First-principles data

With DFT (PBEsol), we obtain for L10 NiFe (under uniaxial strain of -1.5% in the [100] direction) a magnetic moment of 1.6 μB per atom. In experiments on unstrained Fe0.5Ni0.5 (alloy, Fm-3m), the saturation moment per atom is 1.65 μB (magnetisation).
With hybrid DFT (HSE06), we obtain for LaNiAgGa (R3m, No. 160) a theoretical band gap of 0.0 eV.
With DFT-LDA, we obtain for Cs2SeF2Br4 (I4/mmm, No. 139) (remark: doubtful) a hole mass (harmonic mean over directions) of 0.823 m_e.
Calculations on YWB4 (P6/mmm, No. 191) with DFT-LDA yield a density of states within about 0.2 eV of the Fermi level of 0.264 states/eV per atom.
With DFT-LDA, we obtain for ordered Hf0.5Ti1.5GeC3 (P3m1, No. 156) (remark: doubtful: it includes the strain energy of another functional's geometry) a formation energy of 0.1 eV per atom.
Calculations on CaLaIrZn (Amm2, No. 38) with hybrid DFT (HSE06) yield a density of states within about 0.2 eV of the Fermi level of 0.517 states/eV per atom, a mean Fermi velocity of 4.068 10⁵ m/s, a shear modulus (Hill average) of 24.90 GPa, a Young's modulus (Hill average) of 65.26 GPa, a Poisson's ratio (Hill average) of 0.311 and a longitudinal speed of sound in a polycrystal of 3.532 km/s.
With DFT (PBEsol), we obtain for BaPbZr2O6 (Imm2, No. 44) (remark: without LO-TO splitting) a highest zone-center phonon of 788 cm⁻¹.
With r2SCAN+rVV10, we obtain for Ni5Sb (Cmmm, No. 65) a theoretical band gap of 0.0 eV.
Calculations on Li2CrOBr5 (Cm) with TM (remark: doubtful: it includes the strain energy of another functional's geometry) yield a formation energy of -1.2 eV per atom.
Calculations on ordered Hf0.5Ti0.5Te3 (Pm, No. 6) with rVV10 yield a density of states within about 0.2 eV of the Fermi level of 0.338 states/eV per atom.
Calculations on CaZnGe (F-43m, No. 216) with DFT (r2SCAN) yield a volume of 22 Å³ per atom.
Calculations on MgScTiCSn (Pmmm) with HISS yield a volume of 17 Å³ per atom.
Calculations on ordered NbAs0.4P0.6 (P-6m2, No. 187) with PET-OMat-S (machine-learned potential) (remark: without LO-TO splitting) yield a highest zone-center phonon of 388 cm⁻¹.
Calculations on Sc3Cu2Zn (P4/mmm, No. 123) (uniaxial [110] strain of +1%, laterally clamped) with DFT (r2SCAN) yield a density of states within about 0.2 eV of the Fermi level of 0.631 states/eV per atom, an energy relative to the unstrained cell of 0.946 meV/atom and a uniaxial stress, positive in tension of 1.548 GPa.
Calculations on SrCaPt3Zn (R3m) (at 5 GPa) with WC yield a volume of 18 Å³ per atom.
Calculations on HfTaNbC3 (P4mm, No. 99) with PET-OMat-S (machine-learned potential) yield a formation energy of -0.7 eV per atom.
With GAM, we obtain for BaO2 (Cmcm) (-3.6% uniaxial strain along [010]) (remark: without LO-TO splitting) a highest zone-center phonon of 835 cm⁻¹. In experiments on unstrained BaO2 (I4/mmm), the highest zone-centre phonon is 843 cm⁻¹ (powder, Raman).
Calculations on HgCu4 (I4/m, No. 87) with SCAN+rVV10 yield a density of states within about 0.2 eV of the Fermi level of 0.275 states/eV per atom.
Calculations on PbTiO3 (C2/m, No. 12) with N12 yield a theoretical band gap of 2.4 eV.
Calculations on AlSn3Cu2 (Fmm2, No. 42) with hybrid DFT (HSE06) yield a lowest optical phonon at the zone centre (negative if imaginary) of 67.94 cm⁻¹.
With DFT (PBEsol), we obtain for K2SCl4 (I4/mmm, No. 139) (remark: doubtful) a hole mass (harmonic mean over directions) of 5.631 m_e.
Calculations on Pt2Ni2Cu3Ru (Fmmm, No. 69) with PET-OMat-S (machine-learned potential) yield a shear modulus (Hill average) of 71.11 GPa, a Young's modulus (Hill average) of 189.3 GPa, a highest zone-centre vibration of the computed cell of 259.8 cm⁻¹, an energy of mixing from PtNiCu2 and PtNiRu2 in the P4/mmm structure of 47.99 meV/atom, a Poisson's ratio (Hill average) of 0.331 and a longitudinal speed of sound in a polycrystal of 4.672 km/s.
Calculations on K4H3Br (Pmmm, No. 47) with HISS+SOC yield a theoretical band gap of 4.9 eV.
Calculations on CrB-type WB (under uniaxial strain of +1.2% in the [010] direction) with HISS yield a theoretical band gap of 0.0 eV. Experiment gives unstrained WB (Cmcm) a band gap of 0 eV (a metal, no gap).
With DFT (r2SCAN), we obtain for Mo2IrRh (Cmmm, No. 65) a lattice constant a of 5.487 Å, a lattice constant b of 7.784 Å, a lattice constant c of 2.739 Å, a density of 13.83 g/cm³ and a mean distance to the nearest neighbour of 2.739 Å.
With PET-OMAD-S+D3(BJ) (machine-learned potential), we obtain for H3F2 (P1, No. 1) (pressurized to 4.5 GPa) a lowest optical phonon at the zone centre (negative if imaginary) of 71.71 cm⁻¹.
Calculations on RbCaH2F (P4/mmm) with hybrid DFT (HSE06) yield a theoretical smallest direct gap of 4.254 eV.
With DFT (r2SCAN), we obtain for Sn7Ge6Si3 (Pm) a mean distance from Si to its 4 nearest neighbours of 2.488 Å.
Calculations on Ca2Sn3Al (Cm, No. 8) with HSE12 yield a theoretical band gap of 0.0 eV.
With DFT (PBEsol), we obtain for CdSnS2 (C2/m) (+2.4% biaxial strain in the (001) plane, other dimensions held) (remark: without LO-TO splitting) a highest zone-center phonon of 232 cm⁻¹.
With optPBE-vdW, we obtain for Na3HgF6 (R3, No. 146) (pressurized to 12 GPa) (remark: doubtful: the average over energy may be far from the value at the Fermi level itself, and can even change the other way) a density of states within about 0.2 eV of the Fermi level of 0.952 states/eV per atom.
Calculations on Cd2ZnSe3 (Cm, No. 8) with TASK yield a theoretical band gap of 2.1 eV. In experiments on Cd2ZnSe3 (alloy, P63mc), the band gap is 1.99 eV (295 K, photoluminescence).